Task: estimate the PBEsol result for silicon carbide (SiC) (space group P3m1).
Answer: elastic constant C33 536.2 GPa, elastic constant C44 120.0 GPa, Poisson's ratio from the Hill-averaged bulk and shear moduli 0.184, polycrystalline longitudinal sound velocity 11.78 km/s, isotropic aggregate VS 7.329 km/s and Debye temperature from elastic constants 1093 K
Experimentally, SiC (3C, F-43m) has a Debye temperature of 1200 K (300 K). Experimentally, SiC (phase not stated) has a longitudinal speed of sound of 12200 m/s (ceramic, density 3.1 g/cm3, acoustic microscopy pulse echo) and a transverse speed of sound of 7.27 km/s. Experimentally, SiC (α (mainly 6H), P63mc) has a Poisson's ratio of 0.16 (ceramic, pressureless sintered with B, residual graphite, density 3.163 g/cm3, ultrasonic wave speeds).

Task: estimate the PBEsol result for Cr3SiO8 (space group Pmmm) (+2.4% strain applied along the [001] axis).
Answer: density of states within about 0.4 eV of the Fermi energy 0.341 states/eV per atom, DOS spin polarization near EF 98.15 % and maximum atom-resolved spin moment 2.130 μB

Task: estimate the PBEsol result for Sc2ZrAs2S2 (space group Pmmm) (-3% biaxial strain in the (010) plane).
Answer: largest As–ligand distance in the first coordination shell 2.656 Å and lattice strain perpendicular to the (010) planes 0.767 %

Q: What does PBE give for cubic SrTiO3 (space group Pm-3m) (+2.25% shear strain between [110] and [001]) (remark: without LO-TO splitting)?
A: The highest-frequency Γ mode without LO–TO splitting is 519 1/cm.
Experiment gives unstrained SrTiO3 (cubic perovskite, Pm-3m) a highest zone-centre phonon of 544 cm⁻¹ (single crystal, 300 K, infrared ellipsometry).

Q: What does r²SCAN+rVV10 give for Ge3Bi2Te6 (space group R3m) (-0.5% (0001) biaxial strain)?
A: The lattice strain perpendicular to the (0001) planes is 0.550 %.

Task: estimate the PBE result for Mg3In2N4 (space group C2/c).
Answer: D_calc 4.780 g/cm^3, nearest-neighbor distance averaged over all atoms 2.109 Å, lattice parameter along the a axis 11.54 Å, cell parameter along the b axis 7.253 Å, c 5.963 Å and interaxial angle β in the conventional cell 93.41 degrees

Task: estimate the PBE+U result for Eu3SrTa4O14 (space group Immm).
Answer: maximum atom-resolved spin moment 6.730 μB

Q: What does PBEsol give for Ti2Mo2CN (space group Imm2) (-0.8% (100) biaxial strain)?
A: The density of states within about 0.2 eV of the Fermi energy is 0.748 states/eV per atom, the E(ε) − E(0) is 2.622 meV atom⁻¹ and the average in-plane normal stress (+ tensile, − compressive) is -4.247 GPa.